First-principles data

Ti3Ir2NiAl3 (space group P-62m) | optPBE-vdW | volume: 15.0 Å³/atom
Hg2Cd4TeSSe4 (space group Cm) | HSE03 | volume: 29.6 Å³/atom
cubic Mo3Ir (space group Pm-3n, cubic), at 2.5 GPa | MACE-MPA-0 (machine-learned potential) | volume: 15.1 Å³/atom
rhombohedral ordered AlP0.2Sb0.8 (space group R3m, rhombohedral) | LAK | volume: 28.6 Å³/atom
NiAs-type MgSe (space group P63/mmc) | WC | volume: 20.8 Å³/atom
cubic HfRuIrGa (space group F-43m, cubic) | TM | volume: 15.1 Å³/atom
orthorhombic ordered In0.5Ga0.5P0.5As0.5 (space group Pmm2, orthorhombic), -3.6% uniaxial strain along [001] | PBEsol | volume: 23.7 Å³/atom
orthorhombic Pb3MgSeTe3 (space group Amm2, orthorhombic) | HSE06 | volume: 32.1 Å³/atom
GdSc4 (space group I4/mmm) | HSE06 (remark: doubtful) | volume: 27.0 Å³/atom
ilmenite nickel(II) titanate, +4.5% uniaxial strain along [1-100] | rigid-ion Morse (force field) (remark: not the ground state) | volume: 10.6 Å³/atom; vs observed: unstrained NiTiO3 (R-3): volume = 10.08 Å³/atom (diffraction)
tetragonal Ti3MoCu2 (space group P4/mmm, tetragonal) | r²SCAN+rVV10 | volume: 14.7 Å³/atom
tetragonal TaZnGaSi (space group I-4m2, tetragonal) | rMS-RPBEl | volume: 14.9 Å³/atom
Cs2MoOBr5 (space group I4mm), +3% biaxial strain in the (001) plane | HSE06 | volume: 37.4 Å³/atom
orthorhombic ordered Ga1.5Al0.5PN (space group Pmm2, orthorhombic) | PET-OMat-S (machine-learned potential) | volume: 15.7 Å³/atom
MoSi2C3 (space group I-4m2) | MS-B86bl | volume: 11.3 Å³/atom
monoclinic MoWReS5Te (space group Cm, monoclinic) | HSE06+D3(BJ) | volume: 17.8 Å³/atom
tetragonal ordered Cs0.5Li0.5I (space group P4/nmm, tetragonal) | PBEsol | volume: 39.8 Å³/atom
tetragonal AgCu2GaS4 (space group I-42m, tetragonal) | r2SCAN | volume: 19.2 Å³/atom
SnGe6Si (space group I-4), +1% biaxial strain in the (001) plane | SevenNet-0 (machine-learned potential) | volume: 24.8 Å³/atom
tetragonal ordered In0.5Ga0.5As0.25Sb0.75 (space group P-4m2, tetragonal) | r²SCAN+SOC | volume: 30.3 Å³/atom
tetragonal Ru2Ga3 (space group I4/mmm, tetragonal), +1.5% uniaxial strain along [100] | r2SCAN | volume: 13.9 Å³/atom
tetragonal Ti3PtCo2 (space group P4/mmm, tetragonal) | PET-OMat-S (machine-learned potential) | volume: 13.9 Å³/atom
Ta3VO10 (space group P1) | HSE06 | volume: 11.6 Å³/atom
orthorhombic BiSbS3 (space group Pmn2_1, orthorhombic) | rVV10 | volume: 25.8 Å³/atom
monoclinic SnBrI3 (space group P2_1, monoclinic), at 3 GPa | r²SCAN+D3(BJ) (remark: doubtful) | volume: 36.0 Å³/atom
orthorhombic ZnVAlO4 (space group Imma, orthorhombic) | CHGNet 0.3.0 (machine-learned potential) | volume: 10.5 Å³/atom
monoclinic titanium tritelluride (space group P2_1/m, monoclinic) | LDA | volume: 26.0 Å³/atom
tetragonal NbMoN (space group P4/nmm, tetragonal), -1% biaxial strain in the (001) plane | HSE06 | volume: 12.0 Å³/atom
trigonal Mg6Se5O (space group P31m, trigonal) | PET-OMAD-S+D3(BJ) (machine-learned potential) | volume: 22.2 Å³/atom
Y2CoRu3P4 (space group C222) | PET-OMat-S (machine-learned potential) | volume: 15.2 Å³/atom
tetragonal Li5Cu3 (space group P4/mmm, tetragonal) | PET-OMAD-S (machine-learned potential) | volume: 13.7 Å³/atom
monoclinic Hf2ZrTi3N6 (space group C2/m, monoclinic), -1.6% uniaxial strain along [100] | HSE06 | volume: 10.4 Å³/atom